Calculated properties

We ran r2SCAN on the (11-20) surface of Cu4GaTe5 (R3m) (8.3 Å film) and found that its surface energy is 0.39 J/m². In the lab, undoped YInO3 (P63cm) shows a band gap of 3.8 eV (powder, diffuse reflectance edge). We ran TASK on W on the Y site (site 2 of 2) in YInO<sub>3</sub> (yttrium indium oxide) (#185) (on 1 of 6 sublattice sites) and found that its calculated widest gap near the Fermi level is 2.633 eV and its calculated gap between filled and empty levels is 0.000 eV. When Ti substituting for Al in Pb2AlTaO6 (Fm-3m) (1 in 4) is calculated with HSEsol (remark: doubtful: the moment doesn't fit the electron count, so bands are partly filled on this k-mesh), the calculated widest gap near the Fermi level is 3.237 eV, the calculated gap between filled and empty levels is 0.000 eV, the net spin moment of the cell is 0.750 μB and the largest spin moment on one atom is 0.345 μB. When Cd on the Au site in Y<sub>2</sub>Rh<sub>3</sub>Au (#166) (on 1 of 4 sublattice sites) is calculated with r2SCAN+rVV10, the density of states within about 0.4 eV of the Fermi level is 0.732 states/eV per atom. We ran r2SCAN on a slab cut parallel to the (11-20) plane of Ni<sub>2</sub>Ga<sub>2</sub>Al (~8 Å thick, indexed on the ordered crystal's axes, outermost Al replaced by Sn) and found that its work function is 4.70 eV. We ran HSE06 on the (001) surface plane of PaCl<sub>4</sub> (protactinium tetrachloride) (#141) (slab thickness = 11.2 Å) and found that its magnetic moment is 0.20 μB per atom. When LaAlB<sub>2</sub>O<sub>6</sub> (#148) is calculated with r2SCAN+D4, the mean electronic relative permittivity is 3.268 and the long-wavelength refractive index (mean over directions) is 1.808. When a neutral vacant N site (site 3 of 3) in Ga<sub>5</sub>AlN<sub>5</sub>As (#143) (calculated in a cell of 36 atoms) is calculated with LDA, the net spin moment of the cell is 0.923 μB and the largest spin moment on one atom is 0.188 μB.